DFT results

With DFT (r2SCAN), we obtain for TaSiC$_{2}$ (space group P6$_{3}$mc, #186) a D(E) averaged from about 0.2 eV below to about 0.2 eV above E$_{F}$ of 0.316 states/eV per atom.
With MS2, we obtain for MgIn$_{3}$ (space group P4/mmm, #123) (started as Cmmm) a calculated bandgap energy of 0.0 eV.
Calculations on SnZrGe$_{2}$Se$_{8}$ (space group Pmm2, #25) (at 4 GPa) with DFT (LDA) yield a calculated bandgap energy of 0.0 eV.
Calculations on GeSiO4 (space group Cmmm) with PET-OMAD-S (machine-learned potential) yield a volume per atom of 9 Å³ per atom.
Experiment gives MgY (Pm-3m) a volume of 27.37 Å³/atom (diffraction). With SevenNet-l3i5 (machine-learned potential), we obtain for CsCl-type MgY a volume per atom of 28 Å³ per atom.
As measured, unstrained CaCO3 (Pnma) has a volume of 11.35 Å³/atom (diffraction). With PET-OMat-S (machine-learned potential), we obtain for calcium carbonate (space group Pnma, #62) (-0.8% biaxial strain in the (001) plane) a volume per atom of 13 Å³ per atom.
With DFT (r2SCAN), we obtain for hexagonal tungsten carbide (remark: without LO-TO splitting) a top zone-centre optical mode of 619 cm⁻¹.
With Stillinger-Weber (force field), we obtain for CdHgZn$_{2}$S$_{4}$ (space group P3m1, #156) (at 8 GPa) a volume per atom of 20 Å³ per atom.
In experiments on Cd0.5Zn0.5S0.5Se0.5 (wurtzite, P63mc), the band gap is 2.45 eV (film, 300 K, optical transmission). With HSE06@PBE, we obtain for CdZnSSe (space group R3m, #160) a calculated bandgap energy of 2.1 eV.
With DFT-PBEsol, we obtain for HfRuNiSi$_{2}$ (space group I$\bar{4}$m2, #119) a unit cell dimension a of 3.784 Å, a c-axis lattice parameter of 9.852 Å, a density of 9.285 g/cm^3 and a mean NN distance of 2.422 Å.
In experiments on unstrained BaMnSb2 (I4/mmm), the volume is 31.22 Å³/atom (diffraction). With DFT-PBE, we obtain for BaMnSb$_{2}$ (space group I4/mmm, #139) (-2.4% biaxial strain in the (001) plane) (remark: not the ground state) a volume per atom of 30 Å³ per atom.
With DFT-PBEsol, we obtain for TaNbC$_{2}$ (space group P$\bar{6}$, #174) (-1.6% biaxial strain in the (0001) plane) a volume per atom of 12 Å³ per atom.
Calculations on FeCo3Ni8O16 (space group R3m) with PBE+U yield a magnetization M of 0.2 μ_B/atom.
With DFT (LDA), we obtain for Cd$_{4}$Hg$_{2}$STe$_{5}$ (space group P3m1, #156) (-2% uniaxial strain along [0001]) a volume per atom of 32 Å³ per atom.
With r2SCAN+rVV10, we obtain for Cd$_{2}$Hg$_{2}$S$_{3}$Se (space group R3m, #160) (remark: doubtful: the gap is so narrow that the bands may be inverted) a hole effective mass (harmonic mean over directions) of 0.117 m₀.
With MACE-MPA-0 (machine-learned potential), we obtain for Ta$_{2}$HfN$_{3}$ (space group P$\bar{6}$, #174) a formation energy per atom of -1.2 eV atom⁻¹.
Calculations on Sn$_{2}$ZrS$_{5}$Se (space group P3m1, #156) with PBE+D3(BJ) yield a calculated smallest valence-to-conduction band gap at the same k-point of 1.093 eV.
With DFT (r2SCAN), we obtain for Nb$_{2}$CAs MAX phase (+1.5% biaxial strain in the (0001) plane) a volume per atom of 15 Å³ per atom.
Calculations on Al$_{2}$PAs (space group R3m, #160) with DFT (r2SCAN) yield a volume per atom of 22 Å³ per atom.
Calculations on 14H-SiC (space group P3m1) (+1.5% biaxial strain in the (10-10) plane, other dimensions held) with DFT (r2SCAN) yield a mean NN distance of 1.895 Å, a shortest bond length from C to its first coordination sphere of 1.894 Å and a d$_{max}$ from C to its first coordination shell of 1.919 Å.
With DFT (LDA), we obtain for B$_{2}$NP (space group P$\bar{6}$m2, #187) a m$_{e}$* of 0.08 m₀.
Calculations on SrNbPS$_{6}$ (space group P312, #149) with DFT-PBEsol (remark: doubtful) yield a D(E) averaged from about 0.2 eV below to about 0.2 eV above E$_{F}$ of 0.137 states/eV per atom.
Calculations on a two-dimensional structure of InBiSb$_{4}$Se$_{6}$Te$_{3}$ (+1.2% biaxial strain in its plane) with r2SCAN+D4 (remark: doubtful) yield a valence band maximum below the vacuum level of 5.6 eV.
Calculations on SnSiO4 (space group I-4) with GW (G0W0@LDA) yield a calculated bandgap energy of 6.1 eV.